{"compound": "hexagonal GeS", "space_group": "P63/mmc, #194", "method": "MACE-MPA-0 (machine-learned potential)", "remark": "doubtful: it includes the strain energy of another functional's geometry", "formation energy per atom [eV/atom]": -0.15, "lab value": "GeS (orthorhombic, Pnma): formation enthalpy -69 kJ/mol"}
{"compound": "GeS2", "system": "atomically thin sheet, +3% uniaxial strain in its plane, at right angles to a shortest lattice vector, other dimensions held", "method": "r²SCAN", "elastic strain energy [meV/atom]": 9.300, "uniaxial stress (tension positive) [N/m]": 2.398}
{"compound": "cubic MnSe2", "space_group": "Pa-3, #205", "method": "LDA", "remark": "not the ground state", "mean density of states in a window of roughly ±0.4 eV centred on EF [states/eV per atom]": 0.836, "spin polarization near the Fermi level [%]": -86.29, "maximum local spin moment [μB]": 1.208, "lab value": "MnSe2 (cubic, Pa-3): ordered moment 5 μB (for Mn, 4.2 K)"}
{"compound": "tetragonal GaRbH4", "space_group": "I-4m2, #119", "method": "HSE06@PBE", "computed minimum vertical band gap [eV]": 4.924}
{"compound": "cubic NbZrPb2O6", "space_group": "Fm-3m, #225", "method": "PBEsol", "a-axis lattice constant [angstrom]": 8.181, "ρ [g/cm³]": 8.424, "mean nearest-neighbour (NN) spacing [angstrom]": 2.189, "minimum Pb–neighbor distance d_min [angstrom]": 2.893}
{"compound": "trigonal HgCd2Te3", "space_group": "P3m1, #156", "method": "PBEsol", "single-crystal elastic constant C44 [GPa]": 11.81, "polycrystalline Poisson's ratio ν (Hill average)": 0.352, "longitudinal sound velocity vl (polycrystalline) [km s⁻¹]": 3.027, "aggregate shear-wave velocity VS [km s⁻¹]": 1.444, "θD from the mean sound velocity [K]": 148.8}
{"compound": "zinc blende ZnS", "space_group": "F-43m, #216", "system": "-1% biaxial strain in the (001) plane", "method": "LDA", "frequency of the lowest Γ-point optical mode (negative values denote imaginary frequencies) [1/cm]": 294.8, "direction-averaged optical dielectric constant": 6.123, "directionally averaged long-wavelength refractive index": 2.474, "birefringence (ne − no)": 0.018, "lab value": "unstrained ZnS (F-43m): refractive index 2.1934 (polycrystal, at 10500 nm, 295 K); unstrained ZnS (wurtzite, P63mc): size of the birefringence 0.02; unstrained ZnS (zincblende, F-43m): electronic permittivity 5.07"}
{"compound": "trigonal TiS2", "space_group": "P-3m1, #164", "method": "LDA", "frequency of the lowest Γ-point optical mode (negative values denote imaginary frequencies) [1/cm]": 193.5}
{"compound": "rhombohedral Ge2BiSbTe5", "space_group": "R3m, #160", "system": "-1.5% biaxial strain in the (0001) plane, other dimensions held", "method": "LDA", "elastic strain energy [meV/atom]": 4.557, "mean in-plane stress σ∥ (positive = tensile) [GPa]": -1.622}
{"compound": "orthorhombic In2O3", "space_group": "Fdd2, #43", "method": "PBEsol", "computed minimum vertical band gap [eV]": 0.557, "lab value": "In2O3 (Ia-3): optical gap 3.7 eV"}
{"compound": "Ru3WO8", "space_group": "R-3", "system": "+1.6% biaxial strain in the (0001) plane", "method": "PBEsol", "mean density of states in a window of roughly ±0.4 eV centred on EF [states/eV per atom]": 0.644, "elastic strain energy [meV/atom]": 6.843, "mean in-plane stress σ∥ (positive = tensile) [GPa]": 7.134}
{"compound": "cubic Mo4NbEr", "space_group": "F-43m, #216", "method": "PBEsol", "mean density of states in a window of roughly ±0.2 eV centred on EF [states/eV per atom]": 3.190, "spin polarization near the Fermi level [%]": -82.24, "maximum local spin moment [μB]": 2.616}
{"compound": "trigonal MoW2S9", "space_group": "P-3m1, #164", "method": "r²SCAN", "mean atomic volume [Å³ per atom]": 25.3}
{"compound": "HgS", "space_group": "P3221", "method": "PBE", "remark": "doubtful", "mean atomic volume [Å³ per atom]": 28.0, "lab value": "volume 23.55 Å³/atom (diffraction)"}
{"compound": "trigonal AlGaSb2", "space_group": "P3m1, #156", "method": "PBE", "remark": "doubtful: the gap is so narrow that the bands may be crossed or inverted", "computed band-gap energy [eV]": 0.06}
{"compound": "tetragonal GaIn4P5", "space_group": "I-4m2, #119", "method": "PBE", "θD from the mean sound velocity [K]": 310.0, "mh* (harmonic average over directions) [m_e]": 0.114}